First-principles data

orthorhombic CsZnI3 (cesium zinc iodide) (space group Cmc21) by revM06 -> calculated minimum direct band gap 5.698 eV
orthorhombic Mg-Ru-Sn compound MgRuSn (space group Pmmm), on the lattice of MgRuGa by HSE06 -> N(E) within ~0.2 eV of EF 0.315 states/eV per atom, mean Fermi velocity ⟨vF⟩ 9.092 10⁵ m/s
rhombohedral BiSb3 (bismuth antimonide) (space group R-3m) by SOGGA -> wavenumber of the lowest-lying optical phonon at the Brillouin zone centre (negative if imaginary) 29.47 cm⁻¹
tetragonal Ca-Os-Al compound CaOs2Al3 (space group P4/mmm) by HSE06 -> average volume per atom 16.5 Å³ per atom
tetragonal Sc-Sn compound Sc2Sn (space group I4/mmm) by RPA@PBEsol (remark: doubtful: it includes the strain energy of another functional's geometry) -> formation energy -0.44 eV/atom
monoclinic SrGa4O7 (strontium gallium oxide) (space group C2/c), +0.8% uniaxial strain along [001] by HSE06 -> average volume per atom 14.4 Å³ per atom [lab value: unstrained SrGa4O7 (C2/c): volume 14.11 Å³/atom (diffraction)]
InGa2AlSb4 (space group P-42m), +2% biaxial strain in the (001) plane, other dimensions held by CAM-B3LYP -> calculated bandgap 2.46 eV
HfRu2In (space group P4/mmm) by r2SCAN -> N(E) within ~0.2 eV of EF 0.531 states/eV per atom, mean Fermi velocity ⟨vF⟩ 4.469 10⁵ m/s, isotropically averaged Drude plasma energy 4.669 eV, in-plane Drude plasma frequency 4.212 eV, c-axis unscreened plasma energy 5.471 eV, ρ0λ averaged over transport directions 12.40 10⁻¹⁶ Ω m²
orthorhombic BeHgZnS3 (beryllium mercury zinc sulfide) (space group Imm2), -0.75% biaxial strain in the (100) plane by PBEsol -> wavenumber of the lowest-lying optical phonon at the Brillouin zone centre (negative if imaginary) 37.36 cm⁻¹
BaSrNBr (space group R3m) by PBEsol (remark: doubtful) -> directionally averaged hole effective mass (harmonic mean) 7.228 m₀
cubic Sc-Al compound Sc3Al (space group Pm-3m) by r2SCAN -> formation energy -0.27 eV/atom
orthorhombic BaPbSn2F8 (barium lead tin fluoride) (space group Imm2) by HSE06 -> directionally averaged hole effective mass (harmonic mean) 2.079 m₀, ω_max(Γ) of the simulation cell 371.9 cm⁻¹, E_mix (ref. BaSnF4 and PbSnF4, both Amm2) 2.960 meV/atom
AuCd-type MoPt, -1% uniaxial strain along [001] by PET-MAD-S 1.6 (machine-learned potential) -> strain energy 1.910 meV/atom, uniaxial stress (tension positive) -4.074 GPa
trigonal Be4S7SeZn4 (space group P3m1) by PBEsol -> εs 8.2
rhombohedral ordered Ga2Se0.5Te2.5 (space group R-3m) by vdW-DF3-opt1 (remark: doubtful: it relaxed to a cell whose proportions differ from the given one's by over 8%) -> N(E) within ~0.2 eV of EF 0.410 states/eV per atom
tetragonal BeMgSn2As4 (beryllium magnesium tin arsenide) (space group I-42m) by r2SCAN -> wavenumber of the lowest-lying optical phonon at the Brillouin zone centre (negative if imaginary) 78.81 cm⁻¹
cubic Pt-Tl compound Pt3Tl (space group Pm-3m) by PET-OMAD-S (machine-learned potential) -> Debye temperature from elastic constants 212.5 K
AgLaCuGa2 (space group I-4m2) by AM05 -> N(E) within ~0.2 eV of EF 0.554 states/eV per atom
cubic PRb3Se4 (space group I-43m) by r2SCAN -> directionally averaged hole effective mass (harmonic mean) 1.455 m₀
orthorhombic Nb3C (niobium carbide) (space group Cmcm) by HSE12s -> calculated bandgap 0.00 eV
hexagonal O2PSeTi4 (space group P-6m2) by r2SCAN -> N(E) within ~0.2 eV of EF 0.624 states/eV per atom
TiVCr4 (space group F-43m) by MACE-MPA-0 (machine-learned potential) (remark: without LO-TO splitting) -> highest phonon wavenumber at q = 0 (without LO–TO splitting) 316 cm⁻¹
rhombohedral ordered In0.8Al0.2N (space group R3m) by GFN1-xTB (tight binding) -> VRH shear modulus G 32.32 GPa, Young's modulus (Voigt–Reuss–Hill average) 85.37 GPa, elastic stiffness c11 124.7 GPa, elastic stiffness c12 57.80 GPa, elastic stiffness c13 54.17 GPa, elastic stiffness c33 133.2 GPa
monoclinic Mg-Pt-Au-Ga compound Mg4Pt3AuGa2 (space group C2), +2% biaxial strain in the (001) plane by HSE06 -> average volume per atom 18.2 Å³ per atom